First-principles data

Cu2Sb-type MnAlGe [P4/nmm], -2% biaxial strain in the (110) plane by DFT (PBEsol) -> volume 14.0 Å³/atom; vs observed: unstrained MnAlGe (P4/nmm): volume 15.15 Å³/atom (diffraction)
Ga4Br3Cl [Cm, no. 8] by HSE06+D3(BJ) -> calculated band gap 1.31 eV
BaTiAs2O8 [C2/m, no. 12] by DFT-LDA (remark: doubtful: it includes the strain energy of another functional's geometry) -> energy of formation -2.32 eV/atom
Nb3Zn [Pm-3m, no. 221] by hybrid DFT (HSE06) -> lowest optical phonon at the zone centre (negative if imaginary) 183.7 cm⁻¹
MnPt5 [Cmmm, no. 65], (010) plane strained biaxially by +2% by HISS -> net moment 1.09 μB/atom
SrRhGa [P4/nmm] by DFT (r2SCAN) -> energy of formation -0.70 eV/atom
LaPdGaZn [R3m, no. 160] by DFT (r2SCAN) -> energy of formation -0.65 eV/atom
LuCoH6 [R-3m, no. 166], (0001) plane strained biaxially by +2.25% by PBEsol+DMFT -> largest lasting moment of a d shell in the paramagnet 0.000 μB, largest instantaneous moment of a d shell 1.234 μB
Ca4N2ClI [R-3m, no. 166], (11-20) plane strained biaxially by -1.2% by r2SCAN+D4 -> energy relative to the unstrained cell 2.490 meV/atom, mean in-plane stress, positive in tension -1.644 GPa
AgIn2 [R-3m, no. 166] by DFT (r2SCAN) -> lowest optical phonon at the zone centre (negative if imaginary) 37.42 cm⁻¹
InAlWO6 [P-31c, no. 163], (0001) plane strained biaxially by +3% by r2SCAN+D3(BJ)-ATM -> lowest optical phonon at the zone centre (negative if imaginary) 103.5 cm⁻¹, mean electronic relative permittivity 4.732, long-wavelength refractive index (mean over directions) 2.175, birefringence (extraordinary less ordinary index) -0.154
CdZn3Te4 [P-4m2, no. 115], (001) plane strained biaxially by +1.6% by DFT (r2SCAN) -> strain normal to the (001) plane -1.842 %